* Sc3Fe2RuSi3 (space group Amm2), (001) plane strained biaxially by -2.4%: PBEsol+DMFT largest local d moment surviving at long times in the paramagnet 0.338 μB, largest instantaneous d-shell magnetic moment 1.721 μB, effective mass enhancement 1.450
* MgCuSSe (space group R3m): r²SCAN+SOC volume per atom 21.5 Å^3/atom
* PtCo2Ni9 (space group P4/mmm), 4 GPa: HSE06 (remark: doubtful: the cell isn't fully relaxed) volume per atom 11.3 Å^3/atom
* Li2RhGa (space group F-43m), (001) plane strained biaxially by -2.4%: N12 electronic density of states near the Fermi level (within about 0.2 eV) 0.332 states/eV per atom, Fermi-surface average of vF 7.581 10⁵ m/s, average in-plane stress (σxx + σyy)/2 (tensile > 0) -2.034 GPa
* Ca2LiZn3Al4 (space group P-4m2): r2SCAN (remark: doubtful) electronic density of states near the Fermi level (within about 0.2 eV) 0.369 states/eV per atom
* α-cristobalite silica (space group P41212), shear strain of +4.5% between the [001] and [110] directions: rSCAN hole conductivity effective mass (directional harmonic mean) 1.885 mₑ, total energy per atom referenced to zero strain 6.904 meV/atom, shear component of the stress tensor 3.428 GPa
* NbTiMoS6 (space group P3m1): r²SCAN+rVV10 calculated electronic band gap 0.00 eV
* La2YIn3S6 (space group C2/m): PBEsol S-wave velocity of the polycrystalline material 2.169 km s⁻¹, Debye temperature from elastic constants 241.4 K
* RbRhS2 (space group R-3m): LDA volume per atom 19.8 Å^3/atom
* V2RuNi3 (space group P4/mmm): r2SCAN electronic density of states near the Fermi level (within about 0.2 eV) 1.214 states/eV per atom, G_VRH 105.2 GPa, Young's modulus E in the Hill approximation 275.7 GPa, C11 418.7 GPa, C12 124.7 GPa, C13 183.1 GPa
* CaSn2O5 (space group C2/c): PBEsol+D3 electron effective mass m* 0.28 mₑ
* C2H8N2 (space group P21/c): r²SCAN+D3(BJ) electron effective mass m* 0.62 mₑ
* nickel oxide (NiO) (space group Fm-3m), FM state: PBEsol volume per atom 8.7 Å^3/atom [measured: NiO (Fm-3m): volume = 9.12 Å³/atom (diffraction)]
* In2Al3NP4 (space group R3m): PBEsol calculated electronic band gap 0.00 eV
* C3H3BrO2 (space group Cmc21): r²SCAN+rVV10 (remark: doubtful) hole conductivity effective mass (directional harmonic mean) 6.769 mₑ
* Cd2Zn2SeTe3 (space group P-4m2): MACE-MPA-0 (machine-learned potential) volume per atom 31.4 Å^3/atom
* calcium orthostannate (Ca2SnO4) (space group Pbam), +3% (010) biaxial strain, out-of-plane dimension fixed: HSE06 calculated smallest valence-to-conduction band gap at the same k-point 4.192 eV, total energy per atom referenced to zero strain 20.41 meV/atom, average in-plane stress (σxx + σyy)/2 (tensile > 0) 8.031 GPa [measured: unstrained Ca2SnO4 (Pbam): band gap = 5.05 eV]
* chlorine (Cl) (space group Pbca), 8 GPa: rVV10 (remark: doubtful: it relaxed to a cell whose proportions differ from the given one's by over 8%) electron effective mass m* 0.92 mₑ
* copper indium telluride (CuInTe2) (space group Pmn21), +3% (001) biaxial strain, out-of-plane dimension fixed: PET-OMAD-S (machine-learned potential) total energy per atom referenced to zero strain 15.23 meV/atom, average in-plane stress (σxx + σyy)/2 (tensile > 0) 2.572 GPa
* MAX-phase Mo2GaC, ε_[11-20] = +1.5%, uniaxial: r2SCAN electronic density of states near the Fermi level (within about 0.2 eV) 0.542 states/eV per atom, total energy per atom referenced to zero strain 1.508 meV/atom, uniaxial stress (tension positive) 2.785 GPa
* BeTl2GeTe4 (space group I-42m), I-42m-type order, 33% pairs of dissimilar atoms: LAK (remark: doubtful: it includes the strain energy of another functional's geometry) relative energy taking the I-42m atomic ordering with 100% unlike-species pairs as zero 61.15 meV/atom
* Ti2TaAl (space group P4/mmm): PBEsol+DMFT largest local d moment surviving at long times in the paramagnet 0.133 μB, largest instantaneous d-shell magnetic moment 1.637 μB, effective mass enhancement 1.122
* Ru2Ga2Ge (space group P-3m1): PBEsol electronic density of states near the Fermi level (within about 0.2 eV) 0.506 states/eV per atom
* chromium gallium carbide MAX phase (space group P63/mmc), ε_[0001] = +3%, uniaxial: r2SCAN volume per atom 11.1 Å^3/atom